Calculated properties

- orthorhombic Nd3FeO6 (Cmc21, #36): HSE06 (remark: 4f levels left out) calculated bandgap energy 4.28 eV
- tetragonal AgAlGeSe4 (I-4, #82): DD-RSH-CAM with spin-orbit coupling calculated bandgap energy 1.77 eV; vs observed: AgAlGeSe4 (phase not stated): optical gap 2.02 eV (298 K)
- orthorhombic AgCd2AlO4 (Pmn21, #31): HSE06 calculated bandgap energy 1.68 eV
- cubic ordered Cd0.25Zn0.75Se (P-43m, #215): HSE06 calculated bandgap energy 2.10 eV; vs observed: Cd0.25Zn0.75Se (alloy, F-43m): band gap 2.46 eV (film, 15 K, photoluminescence)
- cubic Pd3Se4 (Fd-3m, #227): r2SCAN calculated bandgap energy 0.00 eV
- monoclinic Bi2WO4(TeO3)2 (C2/c, #15): HSE06+D3 calculated bandgap energy 3.97 eV
- monoclinic zinc molybdate (C2/m, #12): HSE06 calculated bandgap energy 5.15 eV; vs observed: ZnMoO4 (wolframite, P2/c): band gap 3.22 eV
- zincblende magnesium sulfide: HSE06 calculated bandgap energy 4.52 eV
- triclinic Ca7PbZn24O32 (P1, #1): B3LYP calculated bandgap energy 2.20 eV
- monoclinic Mg(BF4)F (C2/c, #15): DD-RSH-CAM calculated bandgap energy 15.13 eV
- Ga4O2(BO4)(BO3) (Pmn21): HSE06 calculated bandgap energy 4.91 eV; vs observed: Ga4O2(BO4)(BO3) (C2/m): band gap 4.46 eV (powder, hydrothermal synthesis)
- ZrSiO4 (I41/amd): an optimally tuned hybrid with spin-orbit coupling calculated bandgap energy 7.58 eV; vs observed: band gap 6.5 eV (body-centred tetragonal, approximate)
- orthorhombic TaVO5 (Pnma, #62): HSE06 calculated bandgap energy 3.55 eV
- orthorhombic praseodymium borate (Pnma, #62): an optimally tuned hybrid (remark: 4f levels left out) calculated bandgap energy 7.62 eV
- tetragonal ordered CdTe0.25Se0.75 (I-42m, #121): HSE06 calculated bandgap energy 1.46 eV
- Ca2Pt2Si (C2/c): r2SCAN calculated bandgap energy 0.00 eV
- GaAlN2 (Pna21): HSE06 calculated bandgap energy 4.40 eV
- monoclinic LiBiSi2O6 (C2/c, #15): HSE06 calculated bandgap energy 5.10 eV
- tetragonal BiOS (I4/mmm, #139): G0W0 with spin-orbit coupling calculated bandgap energy 1.02 eV
- ilmenite-type ZnMnO3: HSE06 calculated bandgap energy 3.45 eV
- orthorhombic PtCd7Sb16 (I222, #23): r2SCAN+rVV10 calculated bandgap energy 0.00 eV
- orthorhombic CaMgPt2P2 (Pmc21, #26): r2SCAN calculated bandgap energy 0.00 eV
- monoclinic LiCu15Mo8O32 (C2, #5): r2SCANh calculated bandgap energy 2.27 eV
- orthorhombic Cs2MnAs2 (Ibam, #72): r2SCAN calculated bandgap energy 0.00 eV
- BiTaO4 (Pnna): evGW0 calculated bandgap energy 4.77 eV; vs observed: BiTaO4 (P-1): band gap 2.77 eV (powder, UV-visible diffuse reflectance)
- Pb2SiSe4 (P21/c): HSE06 calculated bandgap energy 2.20 eV
- monoclinic RbNbSBr4 (C2, #5): G0W0 with spin-orbit coupling calculated bandgap energy 3.21 eV
- triclinic ordered Zr0.875Ti0.125O2 (P1, #1): HSEsol calculated bandgap energy 4.82 eV
- scheelite-type terbium vanadate: HSE06 (remark: 4f levels left out) calculated bandgap energy 4.41 eV
- stannite Cu2ZnSiTe4 (I-42m, #121): DD-r2SCANH with spin-orbit coupling calculated bandgap energy 0.76 eV; vs observed: band gap 1.47 eV (tetragonal)
- zinc-blende InP (F-43m): r2SCAN+rVV10 calculated bandgap energy 1.06 eV; vs observed: band gap 1.34 eV (zincblende, 300 K, direct)
- orthorhombic ordered CsSe0.5S0.5 (Imm2, #44): TASK calculated bandgap energy 2.75 eV